Computed values

PBEsol predicts that a neutral Si vacancy in Ge4Si [I41/amd] (50-atom cell) (remark: doubtful) has a total magnetization of the cell of 0.179 μB and a largest on-site spin moment of 0.011 μB.
PET-OMAD-S (machine-learned potential) gives TiAuAl [P63/mmc] a cell volume per atom of 15.9 A^3/atom.
SevenNet-l3i5 (machine-learned potential) predicts that SnPb3GeSi [Cm] has a VRH shear modulus G of 6.54 GPa, a VRH Young's modulus of 18.49 GPa, an ω_max(Γ) of the simulation cell of 332.2 cm⁻¹, a mixing energy relative to SnGe4Si and SnPb4Si in the Cm structure of 32.42 meV per atom, a Poisson's ratio (Hill) of 0.414 and a longitudinal sound speed in the polycrystalline material of 2.587 km/s.
PBEsol gives a (100)-oriented CaPdNiP2 surface [I-4m2] (4.0 Å thin film) a surface energy γ of 1.11 J/m².
HSE06 gives a (100)-oriented SrScIn surface [P4/nmm] (9.8 Å thin film) a calculated Eg^dir of 0.367 eV.
TPSS predicts that a P substitutional on N (PN) (site 2 of 6) in ScGaAl4N6 [P3m1] (site fraction 1/24) (remark: doubtful: it includes the strain energy of another functional's geometry) has a substitution energy of 3.87 eV.
HSE06 gives the neutral F interstitial (F_i) in Ca2CrPO7 [Cm] (relative to the pure elements, supercell of 33 atoms) (remark: doubtful: it includes the strain energy of another functional's geometry) a defect formation energy of -1.17 eV.
MS0 gives a (001)-oriented TaAsTe surface [Immm] (12.9 Å thin film) a work function Φ of 4.76 eV.
r2SCAN predicts that Mg substituting for Zn (site 3 of 5) in Cd3Zn5S5Se3 [Pm] (1 in 10) has a calculated widest band gap in the vicinity of the Fermi level of 1.632 eV and a calculated ε(lowest unoccupied) − ε(highest occupied) of 1.632 eV.
HSE06 gives a (110)-oriented ordered Ga0.5Al0.5Sb surface [I-42d] (17.4 Å thin film) a calculated band-gap energy of 1.16 eV.
PBEsol gives Pt substituting for Au (site 3 of 3) in Pd2Au5Zn [Pbam] (1 in 20) a substitution energy of 0.19 eV.
HSE06 predicts that MoIr6Ga [P4/mmm] has an incompressibility of 343 GPa.
PBEsol predicts that a (11-20)-oriented Cs3Cl2Br surface [P-3m1] (12.4 Å thin film) has an E_vac − E_VBM of 5.33 eV.
HSE06 predicts that α-LiAlSi2O6 has a calculated Eg^dir of 7.641 eV.
PBEsol gives a Sn substitutional on Pd (Sn_Pd) in L12 VPd3 (site fraction 1/24) (remark: not the ground state) a density of electronic states g(E) within roughly 0.4 eV on either side of the Fermi level of 0.989 states/eV per atom, a degree of spin polarisation around EF of 82.28 % and a largest on-site spin moment of 1.592 μB.
vdW-DF-C09 gives a (100)-oriented YMn2Si2 surface [I4/mmm] (5.8 Å thin film) (remark: doubtful: it includes the strain energy of another functional's geometry) a surface energy γ of 2.59 J/m².
MACE-MPA-0 (machine-learned potential) gives a neutral Cu-on-S antisite (CuS) in Cu2ZrSSeTe [P-1] (relative to the pure elements, supercell of 24 atoms) a defect formation energy of 3.53 eV.
PBEsol gives LaZn2In [Pmma] a lowest zone-center optical phonon frequency (negative if imaginary) of 32.22 cm⁻¹.
HSE06 predicts that a (001)-oriented TaRhP surface [Pnma] (10.7 Å thin film) has a work function Φ of 4.35 eV.
HSE06 predicts that the (001) surface of Ta5Ru6Cu [Immm] (19.7 Å film) has a density of electronic states g(E) within roughly 0.2 eV on either side of the Fermi level of 0.383 states/eV per atom.
r2SCAN predicts that GaAlSbP [Pm] (remark: doubtful: it includes the strain energy of another functional's geometry) has an enthalpy of formation of -0.37 eV atom⁻¹.
r2SCAN+rVV10 gives a neutral In-site vacancy (VIn) (site 2 of 3) in In3Ga5P6As2 [R3m] (relative to the pure elements, supercell of 48 atoms) a defect formation energy of 3.90 eV.
AM05 gives Ca3Zn [Cmcm] a density of electronic states g(E) within roughly 0.4 eV on either side of the Fermi level of 1.098 states/eV per atom.
PBEsol predicts that a (001)-oriented alpha-Gd2S3 surface (7.5 Å thin film) has an E_vac − E_VBM of 6.63 eV.
WC predicts that a Fe substitutional on Zn (FeZn) in B3 ZnO (site fraction 1/16) (remark: doubtful: the moment doesn't fit the electron count, so bands are partly filled on this k-mesh) has a total magnetization of the cell of 4.406 μB and a largest on-site spin moment of 3.710 μB.
BEEF-vdW gives a (100)-oriented ZrNb2C2 surface [Immm] (9.7 Å thin film) (remark: doubtful: it includes the strain energy of another functional's geometry) a surface energy γ of 3.11 J/m².
PBEsol gives LiCu3TiTe4 [P-43m] a cell volume per atom of 24.2 A^3/atom.
r2SCAN+D3(BJ)+SOC predicts that a (11-20)-oriented KBiSTe surface [R3m] (6.4 Å thin film) (remark: doubtful: it includes the strain energy of another functional's geometry) has a surface energy γ of 0.51 J/m².
r2SCAN gives a (001) film of AgSnMnTe3 (about 9 Å thick (on the ordered crystal's own axes)) a work function Φ of 5.00 eV.
MACE-MPA-0 (machine-learned potential) gives CdSiO3 [R-3] a cell volume per atom of 10.7 A^3/atom. Experiment gives CdSiO3 (P21/c) a volume of 12.62 Å³/atom (293 K, diffraction).
WC predicts that a (110)-oriented ordered Cs0.8K0.2Au surface [P4/mmm] (8.8 Å thin film) has an E_vac − E_VBM of 3.26 eV.
r2SCAN predicts that a Pb substitutional on Sn (PbSn) in ordered Sn0.125Ge0.625Si0.25 [Pmm2] (site fraction 1/4) has a lattice parameter along the a axis of 4.054 Å, a b of 8.102 Å, a lattice constant c of 5.741 Å, a doped-site bond distance d_avg, averaged over the 4 nearest neighbours of 2.642 Å and a change in average atomic volume of 0.535 %.